* Zn2Mg3O5 (No. 166): rigid-ion Morse (force field) average volume per atom 9.3 Å3/atom
* ZrTi2SrO6 (No. 123), under 4 GPa: MACE-MPA-0 (machine-learned potential) average volume per atom 11.6 Å3/atom
* O3-sodium cobalt oxide (No. 166), uniaxial strain ε = +3% along [1-100]: LDA average volume per atom 9.1 Å3/atom
* HfSnSiGeO8 (I-4m2): PBEsol average volume per atom 11.1 Å3/atom
* InGaAs2 (P3m1): PBE average volume per atom 26.7 Å3/atom
* Sn2Cr3O9 (No. 9): PBE+U average volume per atom 14.6 Å3/atom
* face-centered cubic palladium: r2SCAN average volume per atom 15.0 Å3/atom [measured: volume = 14.71 Å³/atom (diffraction)]
* PdCr4C2P (No. 140): PBE average volume per atom 10.3 Å3/atom
* NiPd2IrGe2 (No. 115), uniaxial strain ε = +2.4% along [100]: PBE average volume per atom 15.0 Å3/atom
* MgCdS2 (I-42d): LDA average volume per atom 22.9 Å3/atom
* Ni2PtCoSi4 (No. 6): PBE average volume per atom 12.9 Å3/atom
* Nb3V2N5 (I4/mmm), -1.5% biaxial strain in the (001) plane: PET-OMat-S (machine-learned potential) average volume per atom 10.0 Å3/atom
* La2RuAlO6 (P4/mmm): PBEsol average volume per atom 11.4 Å3/atom
* CoPt3SiGe3 (No. 6): PBEsol average volume per atom 14.9 Å3/atom
* NbGaC2 (No. 186): r2SCAN average volume per atom 13.5 Å3/atom
* In2TeSe (R3m): RPBE+D3 average volume per atom 33.9 Å3/atom
* Ru2Cu3AgS6 (No. 12): PET-OMAD-S (machine-learned potential) average volume per atom 18.6 Å3/atom
* La2Ti2O5Te (P4/mmm): MACE-MPA-0 (machine-learned potential) average volume per atom 16.0 Å3/atom
* MoWN2 (No. 26), under biaxial strain of -0.8% in the (010) plane: PBEsol average volume per atom 9.8 Å3/atom
* Zr2HfN3 (No. 164): SevenNet-l3i5 (machine-learned potential) average volume per atom 12.1 Å3/atom
* WZr2SiO8 (No. 160): PBEsol average volume per atom 26.0 Å3/atom
* Ca2SnO4 (calcium orthostannate) (No. 55): PBEsol average volume per atom 13.0 Å3/atom [measured: volume = 13.02 Å³/atom (diffraction)]
* zinc blende ZnTe, under biaxial strain of +1.5% in the (001) plane: MACE-MPA-0 (machine-learned potential) average volume per atom 30.2 Å3/atom [measured: unstrained ZnTe (F-43m): volume = 28.22 Å³/atom (diffraction)]
* L12 ZnPt3 (No. 221): LDA average volume per atom 14.3 Å3/atom [measured: volume = 14.75 Å³/atom (diffraction)]
* cubic hafnium oxide: r2SCAN average volume per atom 10.6 Å3/atom [measured: volume = 11.15 Å³/atom (diffraction)]
* Al2GaInS6 (No. 146): PET-MAD-S 1.6 (machine-learned potential) average volume per atom 18.7 Å3/atom
* ZrSi5N8 (No. 82): PET-OMat-S (machine-learned potential) average volume per atom 10.7 Å3/atom
* V3CrO8 (Cmmm), +1% biaxial strain in the (001) plane: MACE-MPA-0 (machine-learned potential) average volume per atom 10.3 Å3/atom
* layered TiLiO2 (No. 166), uniaxial strain ε = -1.6% along [1-100]: PET-MAD-S 1.6 (machine-learned potential) average volume per atom 8.9 Å3/atom
* AuPd (No. 166), uniaxial strain ε = -1.2% along [1-100]: rev-vdW-DF2 average volume per atom 16.3 Å3/atom
* Nb2O5 (I4/mmm): PBE average volume per atom 19.1 Å3/atom [measured: Nb2O5 (C2/c): volume = 11.91 Å³/atom (diffraction)]
* PtAuIn4 (R-3m), +2.25% biaxial strain in the (0001) plane: PBE average volume per atom 24.3 Å3/atom